AgBiSCl2 (Cmcm): theory against experiment

Volume. Calculations give 23.68 Å³/atom with r2SCAN+D3(BJ), 22.26 Å³/atom with DFT-LDA, 24.82 Å³/atom with HSE, 23.69 Å³/atom with r2SCAN+rVV10, 23.24 Å³/atom with GGA-PBEsol, 23.93 Å³/atom with rev-vdW-DF2, 23.25 Å³/atom with PET-OMAD-S (machine-learned potential), 23.9 Å³/atom with optB86b-vdW, 25.15 Å³/atom with GGA-PBE, 23.88 Å³/atom with r2SCAN+D4, 23.83 Å³/atom with vdW-DF3-opt2, 23.51 Å³/atom with HSEsol, 23.66 Å³/atom with PBE+D3(BJ) and 24.34 Å³/atom with r²SCAN. Measurements give 24.02 Å³/atom (diffraction).